Simulation summary

Within r2SCAN+D3(BJ), a neutral Bi-on-Se antisite (Bi_Se) (next to 3 Bi and 3 Sb) in BiSb3Se3Te3 in Cm (supercell of 30 atoms) (remark: doubtful: the moment doesn't fit the electron count, so bands are partly filled on this k-mesh) is found to have a total magnetic moment per cell of 0.556 Bohr magnetons and a maximum local spin moment of 0.071 Bohr magnetons. Within GGA-PBE, a neutral Sb vacancy in CoSb3 in Im-3 (32-atom cell) is found to have a maximum local spin moment of 0.384 Bohr magnetons. the (100) TiSi2-type TiGe2 surface (5.0 Å thick) was studied in GGA-PBEsol, where its work function Φ equals 4.0 eV. hcp Ir in P63/mmc was studied in MEAM (force field), where its atomic volume equals 14 Å³/atom. Experiment gives Ir (Fm-3m) a volume of 14.15 Å³/atom (diffraction). the (010) TaNbAsP surface in Imm2 (6.8 Å thick) was studied in GGA-PBEsol, where its theoretical VBM–CBM gap equals 0.0 eV. Neutral Cu at an interstitial site (Cu_i) in GeSi2N4 in P21/m (supercell of 28 atoms) was studied in GGA-PBE, where its largest displacement magnitude among host-lattice atoms equals 0.090 Å. The (110) surface of RbInS2 in I-42d (10.4 Å film) was studied in GGA-PBEsol, where its VBM depth below vacuum equals 5.1 eV. the rubidium zinc chloride RbZnCl3 in P63/mmc was studied in GGA-PBEsol, where its density ρ equals 3.400 g/cc, its average nearest-neighbor distance equals 2.654 Å, its cell parameter a equals 6.964 Å, its c-axis length equals 5.982 Å and its average distance from Zn to its 6 nearest neighbors equals 2.447 Å. Within PBE+D3(BJ), the (11-20) surface of MgZnO2 in R-3m (9.1 Å film) is found to have an E_vac − E_CBM of 3.8 eV. Within GGA-PBEsol, the (110) surface of zinc-blende AlP in F-43m (13.6 Å film) is found to have a VBM depth below vacuum of 5.7 eV. Within GGA-PBE, the (100) face of hafnium titanium oxide HfTiO4 in C2/m (15.1 Å thick) is found to have a theoretical Eg^dir of 2.461 eV. A (100) surface slab of NbMo intermetallic (ca. 8 Å thick) was studied in GGA-PBEsol, where its electronic DOS in a window of about ±0.2 eV centered on the Fermi energy equals 1.124 states/eV per atom. Ag substituting for Zn in CdZnSeTe in R3m (1 in 7) was studied in PET-OMat-S+D3(BJ) (machine-learned potential), where its substitution energy E_sub equals 0.8 eV. orthorhombic PtGe was studied in GGA-PBEsol, where its ΔHf equals -0.5 eV per atom. When it is measured, the formation enthalpy is -91 kJ/mol (by direct synthesis calorimetry). Within PBE+D3, a two-dimensional (2D) nanosheet of Bi4S3Te3 in C2/m (1-layer-thick film) is found to have a VBM depth below vacuum of 5.5 eV. The (001) face of WMo intermetallic in Pmmm (6.7 Å thick) was studied in GGA-PBE, where its electronic DOS in a window of about ±0.2 eV centered on the Fermi energy equals 0.869 states/eV per atom. Within r²SCAN, In6AlGaTe8 in Amm2 is found to have an electron effective mass of 0.25 m_0. the magnesium cadmium oxide Mg4CdO5 in Immm was studied in MACE-MPA-0 (machine-learned potential), where its shear modulus (VRH average) equals 86.22 GPa, its Hill-averaged Young's modulus equals 215.2 GPa, its Voigt-Reuss-Hill Poisson ratio ν_VRH equals 0.248, its speed of sound (longitudinal, polycrystalline) equals 7.508 km/s, its S-wave velocity of the polycrystalline material equals 4.345 km/s and its elastic-constant Debye temperature TD equals 655.1 K. Within WC, BiSbScFeO6 in R3 is found to have a magnetic moment of 0.5 μ_B/atom. Within GGA-PBE, SnGeO4 in I41md is found to have an atomic volume of 11 Å³/atom. Within r²SCAN, FeCoMnNi intermetallic in P4mm is found to have a magnetic moment of 2.4 μ_B/atom. In the lab, FeCoMnNi (fcc, Fm-3m) shows a saturation moment per atom of 0.19 μB (as-cast, not at 0 K). Within GGA-PBE, Si at the As position (Si_As) (next to 3 Cr and 6 Ni) in chromium nickel arsenide CrNiAs in P-62m (1 out of 9) is found to have a cell parameter a of 6.174 Å, a c-axis length of 3.625 Å, a mean distance between the dopant and its 9 nearest neighbours of 2.393 Å and a relative change in volume per atom of -1.297 %. The (11-20) surface of RhCo in P-6m2 (6.6 Å film) was studied in GGA-PBE, where its magnetic moment equals 1.4 μ_B/atom. Within PW91, the scandium indium nitride Sc2InN3 in I4/mmm is found to have a theoretical max. energy gap near EF of 0.594 eV and a theoretical gap between the highest occupied and lowest unoccupied levels of 0.594 eV.